## cubic Tl2SnCl6 in Fm-3m
r2SCAN results
volumetric mass density: 4.885 g/cc
average distance from each atom to its closest neighbor: 2.688 Å
cell parameter a: 10.02 Å
mean distance d_avg of the 12 nearest atoms from the Tl site: 3.544 Å
measured: a = 9.99 Å (K2PtCl6 type (J1_1))

## InN in F-43m, -2.4% biaxial strain in the (001) plane
PBE+D3(BJ) results
remark: without LO-TO splitting
top zone-centre optical mode: 478 cm-1
measured: InN (F-43m): highest zone-centre phonon 457 cm⁻¹ (film, Raman scattering)